Calculated properties

crystal & space group & case & method & remark & result & experiment \\
\hline
Cs$_2$KTiF$_6$ & Fm$\bar{3}$m & -2.25% equibiaxial strain in (111) & DFT (PBEsol) & - & cell volume per atom 18.1 Å^3/atom & unstrained Cs2KTiF6 (Fm-3m): volume = 18.93 Å³/atom (diffraction) \\
AgAl$_7$ & Fm$\bar{3}$m & - & optB86b-vdW & - & DOS within ~0.2 eV of E$_F$ 0.300 states/eV per atom & - \\
tin ditelluride & Pa$\bar{3}$ & - & BLYP & - & calculated band gap 0.00 eV & - \\
Ta2NbSnSe8 & Pmm2 & - & r²SCAN+rVV10 & - & crystallographic density D$_x$ 7.059 g/cm3; average nearest-neighbor distance 2.610 Å; unit cell dimension a 3.539 Å; unit cell dimension b 12.92 Å; lattice parameter c 6.200 Å; average distance from the Sn site to its 6 nearest neighbors 2.743 Å & - \\
FeCoNi14 & Amm2 & - & DFT (PBEsol) & - & net spin moment 0.79 Bohr magnetons per atom & - \\
Hf6CN2 & P-31m & -1.5% biaxial strain in the (10-10) plane & DFT (r2SCAN) & - & calculated band gap 0.00 eV & - \\
Co$_4$AgRu$_5$ & P4/mmm & - & DFT (r2SCAN) & doubtful & cell volume per atom 12.8 Å^3/atom & - \\
xenon & Im$\bar{3}$m & +1.2% [001]/[110] shear strain & rVV10 & - & calculated band gap 5.70 eV & unstrained Xe (solid): band gap = 9.28 eV (ionization to conduction band bottom) \\